Computed values

[hybrid DFT (HSE06)] Ba8HfTi7O24 in I4mm: calculated Eg = 3.39 eV
[DD-r2SCANH with spin-orbit coupling] SnW2O8 in P2/c, #13: calculated Eg = 5.20 eV
[hybrid DFT (HSE06)] SiB8O8F12 in P1, #1: calculated Eg = 10.46 eV
[hybrid DFT (HSE06)] HgSnSe2 in P3m1, #156: calculated Eg = 0.67 eV
[DD-r2SCANH with spin-orbit coupling] K2NaSbSeS3 in Pnma, #62: calculated Eg = 3.65 eV
[hybrid DFT (HSE06)] PdPo7O16 in P1, #1: calculated Eg = 1.95 eV
[hybrid DFT (HSE06)] nitrogen trifluoride in I-43d, #220: calculated Eg = 9.17 eV
[hybrid DFT (HSE06)] LiGaO2 in Pna21: calculated Eg = 5.09 eV [lab value: band gap = 5.2 eV]
[hybrid DFT (HSE06)] aluminum orthoborate in C2/m, #12: calculated Eg = 8.31 eV
[hybrid DFT (HSE06)] BaLa2MnSe5 in I4/mcm, #140: calculated Eg = 1.71 eV
[DFT (r2SCAN)] eta-AuSn4 in Ccce, #68: calculated Eg = 0.00 eV
[HSEsol] germanium selenide in P63mc, #186: calculated Eg = 2.10 eV [lab value: GeSe (Pnma): band gap = 1.13 eV (single crystal, room-temperature absorption)]
[hybrid DFT (HSE06)] Ca2PbZr3O9 in Pnma, #62: calculated Eg = 4.51 eV
[hybrid DFT (HSE06)] TlPbF3 in R3m, #160: calculated Eg = 4.39 eV
[hybrid DFT (HSE06)] Mg3ZnO4 in Pm-3m: calculated Eg = 4.21 eV
[hybrid DFT (HSE06)] OsBeGe in I4mm, #107: calculated Eg = 0.96 eV
[r2SCANh] Li3Ta3OS2F12 in P4/n, #85: calculated Eg = 4.54 eV
[HSE06+D3] ordered Sr0.5Ca0.5In2SbAs in P21/m, #11: calculated Eg = 0.67 eV
[DFT (r2SCAN)] bismuth copper oxyselenide in P4/nmm, #129: calculated Eg = 0.56 eV [lab value: band gap = 0.8 eV (tetragonal ZrCuSiAs type, powder, 300 K, UV-Vis diffuse reflectance)]
[hybrid DFT (HSE06)] ordered Sn0.5Ge0.5Te in P21/m, #11: calculated Eg = 0.40 eV
[an optimally tuned hybrid with spin-orbit coupling] InGa3N4 in Cmc21: calculated Eg = 2.40 eV [lab value: In0.25Ga0.75N (alloy, wurtzite, P63mc): band gap = 2.71 eV (film, spectroscopic ellipsometry)]
[hybrid DFT (HSE06)] ordered Sr0.25Ca0.75Cl2 in Pm-3m, #221: calculated Eg = 6.31 eV
[hybrid DFT (HSE06)] InAlO3 in R3c: calculated Eg = 4.12 eV
[hybrid DFT (HSE06)] BaIrP in P213: calculated Eg = 0.00 eV
[r2SCANh] TlCuO in Pnma, #62: calculated Eg = 1.48 eV
[r2SCAN+rVV10] BaBi2O6 in P-31m, #162: calculated Eg = 1.91 eV [lab value: optical gap = 1.93 eV (diffuse reflectance)]
[r2SCANh] BaPbTi2O6 in Amm2, #38: calculated Eg = 3.53 eV
[DD-r2SCANH with spin-orbit coupling] ZnGa2GeN4 in Pc, #7: calculated Eg = 3.51 eV [lab value: ZnGa2GeN4 (alloy, P63mc): band gap = 3.02 eV]
[hybrid DFT (HSE06)] vanadium monosulfide in Cmcm, #63: calculated Eg = 2.41 eV
[DFT (r2SCAN)] SrCa4Ir in C2/c: calculated Eg = 0.00 eV
[hybrid DFT (HSE06)] Cu2CdSiS4 in Pc, #7: calculated Eg = 2.55 eV [lab value: Cu2CdSiS4 (orthorhombic, Pmn21): band gap = 2.45 eV]
[r2SCAN+D4] Zr4P3Te2 in P-3m1: calculated Eg = 0.00 eV